At the r2SCAN meta-GGA level, hcp magnesium (+3% biaxial strain parallel to (0001), zero out-of-plane strain) shows a lowest optical phonon at the zone centre (negative if imaginary) of 132.3 cm⁻¹.
According to r2SCAN meta-GGA, TiV3Co4Si4 (Pm) has a mean distance from the Ti site to its 11 nearest neighbours of 2.659 Å.
At the MS2 level, CoAl (cobalt aluminide) (P213, #198) (in the unit cell of PtAl) shows a net magnetic moment of 0.6 μB per atom.
At the PET-OMat-S (machine-learned potential) level, Sm4SbSe3 (I4/mmm) (-3% biaxial strain in the (001) plane) shows a volume of 26 Å³ per atom.
Experimentally, SiS2 (Ibam) has a formation enthalpy of -250 kJ/mol (298 K, thermochemical tables). At the RPA@r²SCAN level, SiS2 (Pa-3) shows a formation energy of -0.3 eV per atom.
At the r2SCAN meta-GGA level, Mg4Zn4S7Se (P3m1, #156) (+3% biaxial strain parallel to (10-10), zero out-of-plane strain) shows a theoretical band gap of 2.3 eV.
At the HSE06 hybrid DFT level, A15 Mo3Al (Pm-3n) (+2% uniaxial strain along [111]) shows a density of states within about 0.2 eV of the Fermi level of 0.364 states/eV per atom.
According to MACE-MPA-0 (machine-learned potential), AgAu3Al4O8 (Imm2, #44) has a formation energy of -2.0 eV per atom.
At the r2SCAN meta-GGA level, NbBAsO (P4/nmm, #129) shows a theoretical band gap of 0.0 eV.
According to PBEsol+DMFT, W5V3 (Cmmm, #65) has a largest lasting moment of a d shell in the paramagnet of 0.076 μB, a largest instantaneous moment of a d shell of 1.781 μB and a mass enhancement of the quasiparticles of 1.090.
At the GGA-PBEsol level, YLuC3N6 (Cm) (remark: doubtful) shows a hole mass (harmonic mean over directions) of 1.391 m_e.
According to TPSS, Mo4Te7Se (Cm) (remark: doubtful) has a mean electron effective mass of 0.62 electron masses.